Simulation summary

K3CoGe2O7 (C2/c, No. 15) was studied in PBE+U, where its a-axis length equals 9.238 Å, its lattice parameter b equals 16.36 Å, its lattice parameter c equals 7.638 Å and its β angle of the conventional unit cell equals 127.1 degrees.
Within LDA (VWN), W2SSe3 (P-3m1, No. 164) (P-3m1 ordering, 20% unlike pairs) is found to have a calculated Eg^dir of 0.908 eV.
Within GGA-PBEsol, LaBO3 (Pnma, No. 62) (at 1.5 GPa) is found to have an average volume per atom of 12.0 Å3/atom. In experiments on LaBO3 (Pnma) at ambient pressure, the volume is 12.39 Å³/atom (296 K, diffraction).
Within GGA-PBE, LiFe2Tl (P63/mmc) (remark: doubtful: it includes the strain energy of another functional's geometry) is found to have a formation enthalpy of 0.50 eV/atom.